Z-phase TaCrN in P4/nmm by AM05 → average DOS within approximately ±0.2 eV of the Fermi level 0.355 states/eV per atom
hexagonal Li2Ba2SbBi in P-6m2 by r2SCAN+D4 → conduction-band effective mass 0.37 m₀
orthorhombic FeSeS in Pmn21, +0.75% [010]/[001] shear strain by HSE → calculated band gap Eg 1.82 eV
monoclinic In3AlP3As in Cm by PBE0 → calculated minimum vertical band gap 2.337 eV
orthorhombic SrCaFe4Ge4 in Cmmm by GGA-PBEsol → total magnetic moment per atom 0.40 μB per atom
CdZn2OTe2 in Imm2 by GGA-PBEsol → calculated band gap Eg 0.00 eV
tetragonal ScRhGaAl4 in P4/mmm by HSE (remark: without LO-TO splitting) → highest-frequency Γ mode without LO–TO splitting 364 cm⁻¹
tetragonal Mg4InSn in P4/mmm by PET-MAD-S 1.6 (machine-learned potential) → formation enthalpy -0.17 eV per atom
orthorhombic selenium in Cmcm by HSE06+D3 → average volume per atom 31.1 Å³/atom [expt.: Se (P21/c): volume = 30.13 Å³/atom (diffraction)]
cubic Hf3Sn in Pm-3m, using the Ti3Sn cell parameters by PBEsol+SOC (remark: without LO-TO splitting) → highest-frequency Γ mode without LO–TO splitting 223 cm⁻¹
tetragonal Ir3Ga2Al in P4/mmm, -0.75% biaxial strain parallel to (001) by HSE → average volume per atom 13.5 Å³/atom
AuAlTe2 in I-42d by r²SCAN (remark: without LO-TO splitting) → highest-frequency Γ mode without LO–TO splitting 310 cm⁻¹
tetragonal ordered Zn0.2Hg0.8Se in I-4m2 by Stillinger-Weber (force field) (remark: without LO-TO splitting) → highest-frequency Γ mode without LO–TO splitting 301 cm⁻¹
Hg3Ga3Te2SeI3 in P31m by GLLB-SC → conduction-band effective mass 0.14 m₀
monoclinic LaYSc2Au4Al4 in C2/m, using the LaYSc2Au4Ga4 cell parameters by vdW-DF2 → average DOS within approximately ±0.4 eV of the Fermi level 0.679 states/eV per atom
orthorhombic Ti3Ir in Immm by MACE-MPA-0 (machine-learned potential) → lowest q = 0 optical phonon frequency ν_opt (minus sign if imaginary) 129.6 cm⁻¹